DFT results

| Formula | Space group | System | Functional | Volume [Å³/atom] | lab value |
|---|---|---|---|---|---|
| Li2AuCl3 | C2/m | - | r2SCAN+rVV10 | 22 | - |
| CsRb3Cl4 | R-3m | - | r2SCAN+rVV10 | 31 | - |
| Na2LiBO3 | P2_1/m | - | r2SCAN | 14 | - |
| KSrIr4Ge4 | P4/mmm | - | r2SCAN | 20 | - |
| Rb2O | P42/mnm | no spin | PBE | 32 | Rb2O (Fm-3m): volume 25.52 Å³/atom (diffraction) |
| Ag6CdO8 | Fm-3m | - | r2SCAN | 16 | - |
| LaMg3N3 | P-31m | - | r2SCAN | 15 | - |
| NaAg2SbS4 | I222 | - | r2SCAN+rVV10 | 23 | - |
| Cs2CoO3 | C2/m | - | r2SCAN | 22 | - |
| TlAuO | Fmmm | - | rev-vdW-DF2 | 22 | - |
| Tc5N3 | P-6m2 | - | r2SCAN | 11 | - |
| YNi2Sn2 | P2_1/m | - | PBE | 20 | - |